| compound | symmetry | case | expt. | theory | remark | result |
|---|---|---|---|---|---|---|
| BiInSeTe2 | R3m, no. 160 | - | - | LDA | - | ΔEf -0.29 eV atom⁻¹ |
| In2SeS | R3m | - | - | r2SCAN+rVV10 | - | hole effective mass (harmonic mean over directions) 0.236 m₀ |
| Ir3VZr2Si3 | Amm2, no. 38 | - | - | PBE | - | average volume per atom 15.5 Å³/atom |
| InAl2N3 | Cmc21 | - | - | B3LYP | - | theoretical lowest direct band-gap energy E_dir 3.845 eV |
| ordered Ga0.5In0.5N | R-3m, no. 166 | - | - | PBE | - | me* 0.28 m₀ |
| NaCl-type SnS | - | - | SnS (orthorhombic, Pnma): smallest direct gap 1.3 eV (approximate) | BLYP | - | theoretical lowest direct band-gap energy E_dir 0.471 eV |
| NaNO2 | Imm2 | - | formation enthalpy -359.4 kJ/mol, or -0.9312 eV/atom (298 K) | WC | doubtful: it includes the strain energy of another functional's geometry | ΔEf -0.92 eV atom⁻¹ |
| Fe6TeSe5 | R3 | - | - | r2SCAN | - | magnetization M 0.00 Bohr magnetons per atom |
| Ba2TiSnO6 | P4/mmm | - | - | HSE06 | - | theoretical electronic band gap 3.04 eV |
| ordered Ge0.5Si0.5O2 | Cmmm, no. 65 | +1.5% equibiaxial strain in (001) | - | PET-OMat-S (machine-learned potential) | without LO-TO splitting | ω_max(Γ) 813 cm⁻¹ |
| InCuNiCo | F-43m, no. 216 | - | - | MACE-MPA-0 (machine-learned potential) | without LO-TO splitting | ω_max(Γ) 204 cm⁻¹ |
| ordered Ta0.5Nb1.5AsBi | Pmm2, no. 25 | - | - | HSEsol | - | theoretical electronic band gap 0.00 eV |
| AlB2N3 | P3m1 | - | - | rVV10 | - | average volume per atom 9.1 Å³/atom |
| Sc3InN4 | Cmmm | - | - | r2SCAN | - | average volume per atom 11.8 Å³/atom |
| Sc2CS | R3m | - | - | PBEsol | - | ΔEf -0.85 eV atom⁻¹ |
| SnHfO4 | R-3m, no. 166 | at p = 15 GPa | - | PBEsol | - | average volume per atom 10.2 Å³/atom |
| WTaO4 | I41md, no. 109 | - | - | PBEsol | - | ΔEf -2.34 eV atom⁻¹ |
| Sn2TiKO6 | Amm2, no. 38 | - | - | SevenNet-0 (machine-learned potential) | - | lowest zone-centre optic mode frequency (negative when imaginary) 33.51 cm⁻¹ |
| BiNaTeSe | P3m1, no. 156 | P3m1 ordered phase, 67% dissimilar pairs | - | r2SCAN | doubtful: it includes the strain energy of another functional's geometry | energy difference ΔE with respect to the P3m1 arrangement having 33% dissimilar-atom pairs -18.60 meV/atom |
| Al2CuCo | P-6m2, no. 187 | - | - | RPBE | doubtful: it includes the strain energy of another functional's geometry | ΔEf -0.22 eV atom⁻¹ |
| matlockite (PbFCl) | - | - | - | CHGNet 0.3.0 (machine-learned potential) | - | lowest zone-centre optic mode frequency (negative when imaginary) 44.48 cm⁻¹ |
| ordered CdS0.5Te0.5 | P3m1, no. 156 | +1.5% equibiaxial strain in (0001) | - | PET-OMAD-S (machine-learned potential) | - | lowest zone-centre optic mode frequency (negative when imaginary) 32.12 cm⁻¹ |
| BiAl2LaO6 | R32, no. 155 | - | - | PBE | - | ΔEf -2.65 eV atom⁻¹ |
| AlNbB4 | Pmmm, no. 47 | +2.4% equibiaxial strain in (100), other strain components zero | - | PBE+SOC | - | N(E) within ~0.2 eV of EF 0.234 states/eV per atom |
| Cu2O | Pn-3m | - | band gap 2.17 eV (cubic, 298 K) | HSE03 | - | theoretical lowest direct band-gap energy E_dir 1.938 eV |
| SnVTe4 | P2/m, no. 10 | strained +1.5% in shear between [100] and [010] | - | LDA | - | theoretical electronic band gap 0.00 eV |
| MoTi2GeSi5 | Cm, no. 8 | - | - | PBEsol | - | average volume per atom 14.0 Å³/atom |
| Cs2PNO6 | Pm, no. 6 | - | - | vdW-DF-cx | - | theoretical electronic band gap 3.04 eV |
| PbGeO2 | P4mm, no. 99 | - | - | PBE | - | hole effective mass (harmonic mean over directions) 1.180 m₀ |
| Cs2TeCl6 | Fm-3m, no. 225 | - | density 3.5 g/cm³ (K2PtCl6 type, 298 K, pycnometry in CCl4), a = 10.47 Å (K2PtCl6 type (J1_1)) | LDA | - | theoretical density 3.952 g/cc; mean nearest-neighbour (NN) spacing 2.753 angstrom; unit-cell parameter a 10.06 angstrom; average Cs-site bond length (12 nearest neighbors) 3.557 angstrom |
| PbAu2P2 | Cmcm, no. 63 | +1.5% equibiaxial strain in (001) | unstrained PbAu2P2 (Cmcm): volume 20.64 Å³/atom (diffraction) | vdW-DF-cx | - | average volume per atom 21.5 Å³/atom |
| Li2Be2CTe | P4mm | at 5 GPa | - | PBE | - | dilatation ΔV/V -7.870 % |